ScAg₃Sb₂ [Amm2] by r2SCAN+rVV10 -> volume 21.7 Å³/atom
GeTe [R-3m] by r2SCAN+rVV10 -> volume 28.5 Å³/atom; vs experiment: GeTe (Fm-3m): volume 27.27 Å³/atom (diffraction)
Ti₄MoNi₃ [Cmcm] by r²SCAN -> volume 14.0 Å³/atom
SmMnAlGe [Cmcm] by r²SCAN -> volume 20.1 Å³/atom
HfAsN₃ [Pmn2₁] by r²SCAN -> volume 13.5 Å³/atom
Sn₂TaO₆ [Cmmm] by r2SCAN+rVV10 -> volume 12.5 Å³/atom
NbAuSn₂ [I4/mmm] by r²SCAN -> volume 20.1 Å³/atom
MnGaAlTe₃Se [Pmn2₁] by r2SCAN+rVV10 -> volume 29.4 Å³/atom
Ga₂NbO₅ [P-1] by r²SCAN -> volume 11.6 Å³/atom
Ca₄HfAs₄ [R3] by r²SCAN -> volume 24.7 Å³/atom
PdIn₂Se₄ [I4/mmm] by r2SCAN+rVV10 -> volume 23.5 Å³/atom
CrWO₃ [R-3] by r2SCAN+U -> volume 10.8 Å³/atom
NiBTe₃ [P-1] by r²SCAN -> volume 23.8 Å³/atom
GeSe₂S [P-1] by r²SCAN -> volume 28.9 Å³/atom
Sn₂SbO₆ [P-1] by r2SCAN+rVV10 -> volume 12.4 Å³/atom
YMgFe₂ [Pmma] by r²SCAN -> volume 20.2 Å³/atom
AgNbSiS4 [P4122] by r2SCAN+rVV10 -> volume 18.9 Å³/atom
BiSnF₅ [P2₁/c] by r2SCAN+rVV10 -> volume 15.0 Å³/atom
Li₃MnGe₄As₂ [Pmmn] by r²SCAN -> volume 20.0 Å³/atom
Mn₂Ti₆N₉ [P-31m] by r²SCAN -> volume 10.2 Å³/atom
CuPtSe2 [P2/m] by r2SCAN+rVV10 -> volume 18.6 Å³/atom
YPdRuO₅ [P2₁/c] by HSE -> volume 11.8 Å³/atom
PbAlF₇ [Imma] by r²SCAN -> volume 15.1 Å³/atom
SrCaSc₂O₅ [P2₁/m] by r²SCAN -> volume 12.9 Å³/atom
Sr₂CrOsO₆ [P-3m1] by r2SCAN+U -> volume 12.3 Å³/atom
MnIr₃ [R-3m] by r²SCAN -> volume 14.0 Å³/atom
Mg₂SnMoSe₆ [P1], spin-restricted by r2SCAN+rVV10 -> volume 23.1 Å³/atom
Cs₂SrCdI₆ [I4/m] by r2SCAN+rVV10 -> volume 45.0 Å³/atom
WCoBe [Imma] by r²SCAN -> volume 11.2 Å³/atom
LiCoBr₂F [P2₁/m] by r2SCAN+U -> volume 19.3 Å³/atom
BiNbSbSe₆ [P1] by r2SCAN+rVV10 -> volume 26.7 Å³/atom
LaWO₅ [P-1] by r2SCAN+rVV10 -> volume 13.1 Å³/atom